Formula & Symmetry & System & Functional & Remark & Result & experiment \\
\hline
LiBa3N & P63/mmc & - & MS2 & - & average DOS within approximately ±0.2 eV of the Fermi level 0.702 states/eV per atom & - \\
B2 TiCo & Pm3̄m & - & GGA-PBE & doubtful & average DOS within approximately ±0.2 eV of the Fermi level 0.956 states/eV per atom; degree of spin polarisation around EF 35.73 %; G_VRH 66.58 GPa; isotropic Young's modulus in the Voigt–Reuss–Hill (VRH) scheme 176.0 GPa; C11 252.4 GPa; C12 120.5 GPa & shear modulus 54 GPa, Young's modulus 143 GPa, C11 203 GPa (rectangular parallelepiped resonance), C12 129 GPa (rectangular parallelepiped resonance) \\
OsMnTi₂ & Fm3̄m & P = 1.5 GPa & SCAN & - & average DOS within approximately ±0.2 eV of the Fermi level 0.524 states/eV per atom; average Fermi velocity 5.040 10⁵ m/s; degree of spin polarisation around EF -54.09 %; largest local spin magnetic moment μ_spin 0.951 Bohr magnetons & - \\
CuGaSeTe & P3m1 & - & PBE+D3(BJ) & - & average DOS within approximately ±0.2 eV of the Fermi level 0.535 states/eV per atom & - \\
AlGaNP & R3m & - & GGA-PBE & - & average DOS within approximately ±0.2 eV of the Fermi level 0.157 states/eV per atom; average Fermi velocity 4.753 10⁵ m/s & - \\
D019 WCo3 & P63/mmc & - & PW91 & - & average DOS within approximately ±0.2 eV of the Fermi level 0.660 states/eV per atom; degree of spin polarisation around EF -15.28 %; largest local spin magnetic moment μ_spin 0.346 Bohr magnetons & - \\
Cu₃Ru₃Sc₂C₂ & Pmmm & - & revPBE & - & average DOS within approximately ±0.2 eV of the Fermi level 0.418 states/eV per atom & - \\
FeCo₂CSn & P4/mmm & - & r²SCAN & - & average DOS within approximately ±0.2 eV of the Fermi level 0.430 states/eV per atom; degree of spin polarisation around EF -9.87 %; largest local spin magnetic moment μ_spin 2.001 Bohr magnetons & - \\